{"compound": "tetragonal K₂TaNbO₆", "space_group": "P4/mmm", "system": "uniaxially strained by +4.5% along [100], zero transverse strain", "method": "DFT-HSE06", "calculated smallest valence-to-conduction band gap at the same k-point [eV]": 3.241}
{"compound": "alpha-quartz SiO₂", "system": "-1% (0001) biaxial strain", "method": "PBE+D4", "calculated smallest valence-to-conduction band gap at the same k-point [eV]": 6.133, "lab value": "unstrained SiO2 (P42/mnm): optical gap = 8.75 eV (single crystal, 290 K, optical absorption threshold)"}
{"compound": "monoclinic Ga₅P₂As₂Sb", "space_group": "Cm", "system": "+1% (001) biaxial strain", "method": "HSE06@PBE", "calculated smallest valence-to-conduction band gap at the same k-point [eV]": 1.240}
{"compound": "tetragonal SrCaSn₂O₆", "space_group": "I-42m", "method": "PBE0@PBE", "calculated smallest valence-to-conduction band gap at the same k-point [eV]": 4.400}
{"compound": "rhombohedral LiAgF₂", "space_group": "R-3m", "method": "PBE+D3(BJ)", "calculated smallest valence-to-conduction band gap at the same k-point [eV]": 3.044}
{"compound": "rhombohedral AsGaSe₂Te", "space_group": "R3m", "method": "r2SCAN+D3(BJ)", "remark": "doubtful: the gap is so narrow that the bands may be crossed or inverted", "calculated smallest valence-to-conduction band gap at the same k-point [eV]": 0.409}
{"compound": "B4 MgO", "system": "-3% (11-20) biaxial strain", "method": "DFT-HSE06", "calculated smallest valence-to-conduction band gap at the same k-point [eV]": 5.077, "lab value": "unstrained MgO (Fm-3m): band gap = 7.7 eV (approximate)"}
{"compound": "trigonal Zr₂S₃Se", "space_group": "P3m1", "method": "B3LYP", "calculated smallest valence-to-conduction band gap at the same k-point [eV]": 2.243}
{"compound": "tetragonal WSe₃", "space_group": "P4/mbm", "method": "HSE06@PBE", "calculated smallest valence-to-conduction band gap at the same k-point [eV]": 1.434}
{"compound": "ilmenite-type LiAsO₃", "method": "PBEsol+D3(BJ)", "calculated smallest valence-to-conduction band gap at the same k-point [eV]": 3.857}
{"compound": "monoclinic In₂Hf₂O₇", "space_group": "C2/m", "method": "PBE0@PBE", "calculated smallest valence-to-conduction band gap at the same k-point [eV]": 4.890}
{"compound": "gamma-Si₃N₄", "space_group": "Fd-3m", "method": "WC", "calculated smallest valence-to-conduction band gap at the same k-point [eV]": 3.291, "lab value": "band gap = 4.8 eV (c (cubic))"}
{"compound": "2H-SnS2", "space_group": "P-3m1", "method": "GW (G₀W₀@PBE)", "calculated smallest valence-to-conduction band gap at the same k-point [eV]": 2.589, "lab value": "smallest direct gap = 2.88 eV (CdI2 type (C6), direct transition, optical absorption)"}
{"compound": "rhombohedral Zn₃InGaO₆", "space_group": "R3m", "system": "uniaxial strain ε = -3% along [0001]", "method": "DFT-PBE", "calculated smallest valence-to-conduction band gap at the same k-point [eV]": 1.032}
{"compound": "rhombohedral GaAl₆P₇", "space_group": "R3m", "system": "uniaxial strain ε = +3% along [1-100]", "method": "DFT-PBEsol", "calculated smallest valence-to-conduction band gap at the same k-point [eV]": 1.812}
{"compound": "orthorhombic InB₇N₈", "space_group": "Amm2", "system": "P = 4 GPa", "method": "GLLB-SC", "calculated smallest valence-to-conduction band gap at the same k-point [eV]": 2.666}